DFT results

compound & symmetry & system & method & remark & result & measured \\
\hline
tetragonal GdMgAsO & P4/nmm & - & v2-sregTM & - & orientationally averaged effective hole mass (harmonic average) 0.498 m0; largest local spin magnetic moment μ$_{spin}$ 6.787 Bohr magnetons & - \\
cubic Mn$_{3}$Sn & Fm$\bar{3}$m & -4.5% uniaxial strain along [001] & WC & not the ground state; doubtful & density of states within about 0.2 eV of the Fermi energy 0.708 states/eV per atom; mean Fermi speed 1.854 10⁵ m/s; electron spin polarization in an energy window around E$_{F}$ 93.02 %; largest local spin magnetic moment μ$_{spin}$ 2.877 Bohr magnetons & unstrained Mn3Sn (hexagonal, AB-stacked breathing kagome, P63/mmc): ordered moment 3 μB (for Mn, neutron diffraction) \\
MoCr2Ge & Ama2 & - & DFT (r2SCAN) & - & mean atomic volume 12.9 Å³ per atom & - \\
tetragonal Rb$_{2}$Al$_{2}$PbSn & P4mm & - & DFT-PBEsol & doubtful & density of states within about 0.2 eV of the Fermi energy 0.168 states/eV per atom & - \\
TaAsTe & P4/nmm & - & rMS-RPBEl & - & density of states within about 0.2 eV of the Fermi energy 0.619 states/eV per atom & - \\
hexagonal Pd$_{2}$BiTe & P$\bar{6}$m2 & -2.4% uniaxial strain along [1-100] & PBEsol+DMFT & - & largest long-lived d-shell local moment in the paramagnetic state 0.030 Bohr magnetons; maximum instantaneous local moment of a d shell 0.706 Bohr magnetons; quasi-particle mass in units of the bare band mass 1.022 & - \\
monoclinic La$_{4}$BiAs$_{2}$Te & P2/m & - & TM & - & density of states within about 0.2 eV of the Fermi energy 0.328 states/eV per atom & - \\
monoclinic Au$_{3}$Ni$_{4}$ & C2/m & - & DFT (LDA) & - & density of states within about 0.2 eV of the Fermi energy 1.606 states/eV per atom; electron spin polarization in an energy window around E$_{F}$ -69.52 %; largest local spin magnetic moment μ$_{spin}$ 0.446 Bohr magnetons & - \\
triclinic BaLaZnNbO$_{6}$ & P1 & - & DFT-PBEsol & doubtful & average electron effective mass 1.63 m0 & - \\
tetragonal MnCo$_{2}$Tl$_{3}$ & P4/mmm & - & MACE-MPA-0 (machine-learned potential) & - & bulk modulus B$_{0}$ 84 GPa & - \\
AgCu3Al6 & P3m1 & - & DFT-PBEsol & - & mean atomic volume 15.3 Å³ per atom & - \\
hexagonal TiMoS$_{4}$ & P$\bar{6}$m2 & - & r2SCAN+D3(BJ) & - & density of states within about 0.2 eV of the Fermi energy 0.268 states/eV per atom & - \\
orthorhombic Zr$_{2}$SnSiO$_{8}$ & Imm2 & on the lattice of Ge2SnSiO8 & DFT (r2SCAN) & - & mean distance to the closest neighbouring atom 1.807 angstrom; avg. NN distance at the Zr site (6 neighbors) 1.987 angstrom & - \\
tetragonal CrPd$_{8}$ & I4/mmm & spins alternating (001) planes & hybrid DFT (HSE06) & doubtful: it includes the strain energy of another functional's geometry & energy referenced to the state obtained from a ferromagnetic (FM) initial guess 5.21 meV per Cr atom & - \\
monoclinic C$_{8}$H$_{12}$ & C2/c & at 6 GPa & HSE06+D3(BJ) & - & theoretical bandgap energy 7.25 eV & - \\
cubic Cu$_{3}$Ga & Fm$\bar{3}$m & - & WC & - & ΔE$_{f}$ -0.10 eV atom⁻¹ & - \\